Compound  Space group  experiment  Functional  V/N [Å³ per atom]
Ag2 Cu2 O3  I4₁/amd  volume = 13.22 Å³/atom (diffraction)  r²SCAN+U  13